First-principles data

crystal; space group; system; theory; result; measured
ZrNbTc; P4/nmm; -; GGA-PBEsol; intrinsic resistivity at 300 K 19 μΩ·cm; -
post-perovskite CaPtO3; -; -; r²SCAN; theoretical band gap 1.7 eV; -
Ba3Co(CN)3; P63/m; -; strained cells' levels (r2SCAN, without spin-orbit coupling); valence-band deformation potential 1.7 eV; -
Hf5Ge3; P63/mcm; -; r²SCAN; magnetic moment per atom 0.0 μB per atom; -
hexagonal BaZrSe3; P63/mmc; -; r2SCAN+rVV10; magnetic moment per atom 0.0 μB per atom; -
rock-salt GeTe; -; -; r²SCAN; atomic volume 27 Å³ per atom; volume = 26.81 Å³/atom (diffraction)
ScWC2; I41/amd; -; r²SCAN; heat of formation -0.4 eV atom⁻¹; -
Sc2Pd; Fd-3m; -; r2SCAN+rVV10; heat of formation -0.7 eV atom⁻¹; -
Y5Se4S; R-3m; -; GGA-PBEsol; resistivity of a square wire of width 8 nm at 300 K 47.7 μΩ·cm; -
MgAg2In3; P-4m2; -; r²SCAN; atomic volume 23 Å³ per atom; -
MgAg3Al; P21/c; (31-2) facet; r²SCAN; work function φ 4.2 eV; -
Be5Te3Se2; I-4m2; -; r²SCAN; max. principal κL (300 K, BTE, r2SCAN) 41.85 W/m-K; -